Sc8C3N (space group R-3m); r2SCAN; E_form -0.80 eV/atom
C11H16Ag4I4N4 (space group P2/c); r2SCAN+rVV10; E_form -0.13 eV/atom
YIn4Br7 (space group C2/m); r2SCAN+rVV10; E_form -1.16 eV/atom
La2NiPt0.75Mn0.25O6 (space group P2_1/c), random mixed crystal; r2SCAN+U; E_form -2.56 eV/atom
MgCo6P4 (space group P-6m2); r2SCAN; E_form -0.54 eV/atom
CeHf7O16 (space group P1); r2SCAN; E_form -3.75 eV/atom
La3Ir0.5Nb0.5O7 (space group Cmcm), random alloy; r2SCAN; E_form -3.22 eV/atom
K4NdDy3Te8 (space group R-3m); r2SCAN+rVV10; E_form -1.66 eV/atom
SrGe0.125Si0.875O3 (space group C2/c), random mixed crystal; r2SCAN; E_form -3.17 eV/atom
Cd0.75Rh0.25Se (space group P63mc), random alloy; r2SCAN+rVV10 (remark: The cell didn't keep the structure that is given, since its atoms lie 0.40 Å (rms) from their sites, so its values are those of a distorted form; One of its two starts of the spins gave no result, and may have been far lower, so its energies are only upper limits); E_form -0.46 eV/atom
AgGa0.875Al0.125Se2 (space group I-42d), random mixed crystal; r2SCAN; E_form -0.57 eV/atom
CoO2 (space group C2/m); r2SCAN+U+rVV10; E_form -0.81 eV/atom
Ba2Ir3O10 (space group C2/m); r2SCAN; E_form -1.49 eV/atom
Sc0.5Y0.5AlO3 (space group Pnma), random alloy; r2SCAN; E_form -3.58 eV/atom
Nb3Te0.75Rh0.25 (space group Pm-3n), random mixed crystal; r2SCAN; E_form -0.23 eV/atom
BaGe0.375Si0.625O3 (space group P2_12_12_1), random mixed crystal; r2SCAN; E_form -2.95 eV/atom
La2BC (space group C2/m); r2SCAN+rVV10; E_form -0.40 eV/atom
Bi2GeS4 (space group Pnma); r2SCAN+rVV10; E_form -0.35 eV/atom
Ba3SiO (space group C2/m); r2SCAN+rVV10; E_form -1.33 eV/atom
Zn0.5Ti0.5NiSb (space group F-43m), random mixed crystal; r2SCAN; E_form -0.46 eV/atom
Ag2CuPS4 (space group I-4); r2SCAN; E_form -0.29 eV/atom
V3Te4 (space group C2/m); r2SCAN; E_form -0.59 eV/atom
MnH10C8O12 (space group P-1); r2SCAN+U+rVV10; E_form -0.90 eV/atom
Mo0.125In0.875P (space group F-43m), random mixed crystal; r2SCAN+rVV10; E_form -0.23 eV/atom
Fe2(SO4)3 (iron(III) sulfate) (space group R-3); r2SCAN+U; E_form -1.60 eV/atom [experiment: formation enthalpy -2583 kJ/mol (298.15 K)]
Ag0.875Cu0.125AlSe2 (space group I-42d), random mixed crystal; r2SCAN; E_form -0.74 eV/atom
MgSe0.378Te0.622 (space group F-43m), random mixed crystal; r2SCAN+rVV10; E_form -1.17 eV/atom
HfSnSe3 (space group P2_1/m); r2SCAN+rVV10; E_form -1.04 eV/atom
Ti3O5 (trititanium pentoxide) (space group C2/m); r2SCAN; E_form -3.22 eV/atom [experiment: formation enthalpy -584 kcal/mol (298 K)]
CaSi2O5 (space group P-1); r2SCAN; E_form -3.12 eV/atom [experiment: formation enthalpy -2483 kJ/mol (by high-temperature oxide melt calorimetry)]
Bi2S2.25Se0.75 (space group Pnma), random mixed crystal; r2SCAN+rVV10; E_form -0.44 eV/atom
EuCuP (space group P63/mmc); r2SCAN; E_form -1.03 eV/atom